First-principles data

Task: estimate the HSE06+D3(BJ) result for C24H16 (space group P21, monoclinic).
Answer: calculated band gap 1.61 eV
Experiment gives C24H16 (P21) an optical gap of 2.21 eV (film, UV-vis absorption onset).